First-principles data

DFT-LDA predicts that Na2AsPS4 [P1, No. 1] (+1% uniaxial strain along [001]) has a volume of 21.1 Å³ per atom.
HSEsol predicts that SiSn [Cm] (at 3 GPa) (remark: doubtful) has a calculated smallest direct gap of 0.459 eV.
GGA-PBEsol predicts that HfZr4Cu [P4/mmm, No. 123] has a bulk modulus of 107 GPa.
GGA-PBEsol gives Ti3TaC2 [R-3m, No. 166] (remark: without LO-TO splitting) a highest zone-center phonon of 731 cm⁻¹.
HSE gives Hf2N2S [Immm] a calculated band gap of 3.24 eV.
r²SCAN gives Al3N2P [P3m1, No. 156] (remark: without LO-TO splitting) a highest zone-center phonon of 732 cm⁻¹.
SCAN+rVV10 gives RbCsMgBrCl3 [I4mm] (+3% biaxial strain in the (001) plane) an energy relative to the unstrained cell of 7.498 meV/atom and a mean in-plane stress, positive in tension of 1.319 GPa.
HSE predicts that Sr2ZrTiN4 [P4mm, No. 99] has a calculated band gap of 2.03 eV.
HSE predicts that W3Rh [Fm-3m, No. 225] has a formation energy of 0.31 eV per atom.
HSE gives MoAl2 [P4/mmm] a density of states within about 0.2 eV of the Fermi level of 0.347 states/eV per atom and a mean Fermi velocity of 3.753 10⁵ m/s.
mBEEF gives TiTa2NbC4 [P4/mmm, No. 123] (remark: doubtful) a density of states within about 0.2 eV of the Fermi level of 0.327 states/eV per atom.
r²SCAN gives InGeTe [R-3m, No. 166] (remark: doubtful: it includes the strain energy of another functional's geometry) a formation energy of -0.28 eV per atom.
GGA-PBEsol predicts that In3GaAlSb5 [Imm2, No. 44] has a bulk modulus of 46 GPa.
GGA-PBEsol gives BeCdSn2As4 [I-4, No. 82] a lowest optical phonon at the zone centre (negative if imaginary) of 57.28 cm⁻¹.
MACE-MPA-0 (machine-learned potential) predicts that CaBiS2Br [C2/m, No. 12] has a lowest optical phonon at the zone centre (negative if imaginary) of 33.17 cm⁻¹.
HSE predicts that MgZn3Se4 [P-4m2] has a calculated smallest direct gap of 2.664 eV.
GGA-PBEsol predicts that TiW [Amm2, No. 38] has a volume of 15.7 Å³ per atom.
In the lab, MgZn2O3 (alloy, P63mc) shows a band gap of 3.99 eV (film, optical transmission). DD-RSH-CAM gives MgZn2O3 [I4/mmm] (at 6 GPa) a calculated smallest direct gap of 5.893 eV.
PET-OMat-S (machine-learned potential) predicts that Zr2PdAs3 [P-4m2] has a volume of 19.2 Å³ per atom.
r²SCAN predicts that TlLiZn3O4 [Cm] has a volume of 12.4 Å³ per atom.
CHGNet 0.3.0 (machine-learned potential) predicts that wurtzite ZnTe [P63mc, No. 186] (+5.4% shear strain between [1-100] and [11-20]) has an energy relative to the unstrained cell of 1.926 meV/atom and a shear stress of 0.379 GPa.
mBEEF predicts that GaAlB2N4 [R3m, No. 160] (+1% biaxial strain in the (0001) plane) has a calculated band gap of 3.49 eV.
r²SCAN gives Pt2Zn2Ge [P-3m1, No. 164] a resistivity from phonons at 300 K (in the basal plane) of 14.75 μΩ cm, a resistivity from phonons at 300 K (along c) of 33.05 μΩ cm, an electron-phonon coupling constant λ of 0.593 and an electrons' mean free path at 300 K of 6.349 nm.
r²SCAN predicts that ilmenite-type CuVO3 [R-3, No. 148] has a calculated band gap of 0.71 eV.